Calculated properties

orthorhombic TaMoAsSb (space group Imm2)
functional: r2SCAN
density of states N(E) averaged over approximately EF ± 0.2 eV: 0.387 states/eV per atom
average vF: 4.206 10⁵ m/s

GeTe2 (space group I4/mcm)
functional: LDA+SOC
density of states N(E) averaged over approximately EF ± 0.2 eV: 0.312 states/eV per atom

tetragonal Cs₃SO₄F (space group I4/mcm)
functional: r2SCAN
volumetric mass density: 4.455 g/cm^3
average nearest-neighbor distance: 2.127 Å
a: 8.021 Å
unit-cell edge length c: 11.91 Å
mean distance d_avg of the 4 nearest atoms from the S site: 1.485 Å

TaV2W2Si10 (space group I4/mmm)
functional: r2SCAN
density of states N(E) averaged over approximately EF ± 0.4 eV: 0.266 states/eV per atom

tetragonal TaCrIr₆ (space group P4/mmm)
functional: SevenNet-l3i5 (machine-learned potential)
lowest zone-center optical phonon frequency (negative if imaginary): 77.25 cm-1

orthorhombic BaLaNSe (space group Pca2₁)
functional: CAM-B3LYP
computed band gap: 5.00 eV

Magnéli phase Ti₉O₁₇, ε_biax = +2% in the (010) plane, all other strains zero
functional: HISS
computed band gap: 0.00 eV

triclinic Fe₃As₂O₈ (space group P1̄), biaxially strained by +1% in the (001) plane
functional: HISS
net magnetization: 0.92 μB/atom

rhombohedral Ca₆W₂N₆O (space group R3̄), 3 GPa
functional: r2SCAN
a: 7.302 Å
unit-cell edge length c: 15.40 Å
volumetric mass density: 4.961 g/cm^3
average nearest-neighbor distance: 2.099 Å
minimum first-shell distance around W: 1.847 Å
distance from tungsten to the furthest atom in its first coordination sphere: 1.847 Å

tetragonal BeMgO₂ (space group I4̄2d)
functional: HSE06
C33: 170.3 GPa
C44: 135.3 GPa
Poisson's ratio (Voigt–Reuss–Hill average): 0.301
polycrystalline longitudinal sound velocity: 9.468 km s⁻¹
polycrystalline transverse sound velocity: 5.055 km s⁻¹
elastic-constant Debye temperature TD: 808.1 K

monoclinic Cd₂Hg₂S₃Se (space group Pm)
functional: PBEsol0
computed band gap: 1.43 eV

monoclinic CuNbO₃ (space group P2₁/c)
functional: r2SCAN
electron effective mass m*: 1.26 mₑ

Au4InSb3 (space group Cmmm)
functional: r2SCAN
distance from gold to the furthest atom in its first coordination sphere: 2.854 Å

MgCu2O3 (space group Pmmn), +0.5% uniaxial strain along [100]
functional: r2SCAN
cell volume per atom: 9.9 A^3/atom
experimental value: unstrained MgCu2O3 (Pmmn): volume 9.94 Å³/atom (diffraction)

monoclinic Ge₂Sb₄SeTe₇ (space group Pm), +2.25% [010]/[001] shear strain
functional: GW (G₀W₀@HSE06)
remark: doubtful
computed band gap: 0.48 eV

ScCr2Si2 (space group I4/mmm)
functional: r2SCAN+SOC
remark: not the ground state
computed band gap: 0.00 eV